Formula, Space group, Case, experimental value, Functional, Remark, Result
pyrite iron disulphide, Pa-3, -, "a = 5.42 Å (C2 (pyrite type), diffraction)", BLYP, -, length of lattice vector a 5.539 Å
CoCO3, R-3c, -, -, optB86b-vdW, -, shear modulus (isotropic average) 56.9 GPa; tensile modulus (isotropic) 149 GPa; ν_iso 0.309; single-crystal elastic constant C11 248 GPa; single-crystal elastic constant C12 114 GPa; single-crystal elastic constant C13 82.6 GPa
L21 Ni₂TiIn, -, -, a = 6.098 Å (X-ray diffraction), LAK, -, length of lattice vector a 6.176 Å
In3 Pd2, P-3m1, -, -, r2SCANh, -, average volume per atom 19.9 Å3/atom
C15 ScIr₂, -, -, a = 7.347 Å (C15), PBE0, -, length of lattice vector a 7.341 Å
rubidium tetrachlorocuprate(II) (Rb₂CuCl₄), Cmce, -, -, HSEsol, -, formation energy -1.54 eV/atom
Al1 Sc2, P6₃/mmc, -, -, r2SCAN, -, cohesion energy 4.26 eV/atom
NaCl-type yttrium monosulphide, -, -, "shear modulus = 48.88 GPa (single crystal, isotropic average of ultrasonic single-crystal elastic constants), Young's modulus = 125.5 GPa (single crystal, isotropic average of ultrasonic single-crystal elastic constants), Poisson's ratio = 0.284 (single crystal, isotropic average of ultrasonic single-crystal elastic constants), C11 = 250 GPa, C12 = 20 GPa", B3LYP, -, shear modulus (isotropic average) 38.8 GPa; tensile modulus (isotropic) 102 GPa; ν_iso 0.317; single-crystal elastic constant C11 211 GPa; single-crystal elastic constant C12 33.7 GPa; single-crystal elastic constant C13 33.7 GPa
nickel(II) orthosilicate (Ni₂SiO₄), Fd-3m, -, -, r2SCAN+U, in its own antiferromagnetic order, magnetic moment per atom 0.00 μB per atom
SbO2, Pna21, -, "a = 5.434, b = 4.809, c = 11.779 Å (diffraction, on the paper's own axes)", SCAN, -, length of lattice vector a 5.460 Å; unit cell dimension b 4.831 Å; c 11.837 Å
tetragonal barium molybdate(VI), -, -, "bulk modulus = 56 GPa (scheelite, high-pressure synchrotron powder X-ray diffraction)", LDA, -, bulk modulus K 72 GPa
hexagonal cerous oxide, -, -, "a = 3.891, c = 6.062 Å (hexagonal A-type, powder X-ray diffraction)", r2SCAN0, -, length of lattice vector a 3.866 Å; c 6.067 Å
full-Heusler Co₂MnSn, -, -, saturation moment per atom = 1.27 μB, r2SCAN+D3, -, magnetic moment per atom 1.29 μB per atom
pyrite-type osmium(IV) sulfide, -, using the r²SCAN-relaxed structure, -, DD-r2SCANH, -, calculated minimum direct band gap 0.87 eV
Br1 Cs1 I2 Pb1, Pnma, based on the r²SCAN-rVV10 crystal structure, -, G0W0 from r2SCAN, -, calculated minimum direct band gap 3.22 eV
tetragonal zirconium trialuminide, -, -, "formation enthalpy = -206.4 kJ/mol (D023 tetragonal (tI16), 298 K, solution calorimetry in liquid Al)", RPBE, -, formation energy -0.48 eV/atom
orthorhombic silicon monophosphide, Cmc2₁, -, "a = 3.526, b = 20.563, c = 13.666 Å (single crystal, 293 K, single-crystal X-ray diffraction, on the paper's own axes)", revPBE, it relaxed far from the starting structure, length of lattice vector a 3.552 Å; unit cell dimension b 20.695 Å; c 20.208 Å
delta-TaN, Fm-3m, on the r2SCAN structure, TaN (hexagonal): formation enthalpy = -251 kJ/mol (298 K), RPA, -, formation energy -0.94 eV/atom
Ni3V2O8, Cmce, -, "ordered moment = 2.28 μB (single crystal, for Ni, 0.1 K, single-crystal neutron diffraction)", rev-vdW-DF2, -, site-resolved spin magnetic moment of Ni 1.45 μ_B
ε-tellurium(IV) iodide, -, -, -, BEEF-vdW, -, calculated minimum direct band gap 1.79 eV
zircon-type scandium orthophosphate, I4₁/amd, -, -, LDA, the highest of several in any direction, longitudinal-optical (LO) phonon frequency at the Brillouin zone center 1204 1/cm
Ag2 Rb1 S4 Sb1, P3₂21, -, -, r2SCAN, -, cohesion energy 3.11 eV/atom
inverse spinel magnesium ferrite, Imma, -, "MgFe2O4 (spinel, Fd-3m): ordered moment = 2.48 μB (for Fe, Fe3+ on octahedral B site, 14 mol% Mg on A sites, neutron diffraction)", HSE06, -, site-resolved spin magnetic moment of Fe 3.98 μ_B
spinel CdCr2S4, Fd-3m, -, -, HSEsol, -, calculated minimum direct band gap 1.92 eV
A15 Nb₃Ir, -, -, "Debye temperature = 409 K (polycrystal, calorimetric, low-temperature specific heat)", HSEsol, -, ΘD 427 K
magnesite (magnesium carbonate), -, -, "C33 = 156 GPa (magnesite, 298 K), C44 = 54.8 GPa (magnesite, 298 K), C66 = 93 GPa (Brillouin scattering)", BLYP, -, single-crystal elastic constant C33 140 GPa; single-crystal elastic constant C44 46.3 GPa; single-crystal elastic constant C66 80.3 GPa
fluorite calcium difluoride, -, -, zone-centre TO phonon = 257 cm⁻¹ (fluorite), revPBE+D3, -, TO phonon frequency at Γ 233 1/cm
cubic CaZrO3, Pm-3m, -, volume = 12.99 Å³/atom (diffraction), vdW-DF2, -, average volume per atom 14.7 Å3/atom
B15 Na1, Imma, -, "a = 5.847, b = 10.298, c = 8.415 Å (diffraction, on the paper's own axes)", r2SCAN, -, unit cell dimension b 10.269 Å; c 8.433 Å
L21 Ni₂VGa, -, -, volume = 12.23 Å³/atom (diffraction), vdW-DF2, -, average volume per atom 13.1 Å3/atom
weissbergite (thallium antimony disulfide), -, -, -, HSE06+D3, -, formation energy -0.38 eV/atom
β-lead difluoride, -, -, "a = 5.94 Å (β, fluorite)", PBE0, -, length of lattice vector a 5.950 Å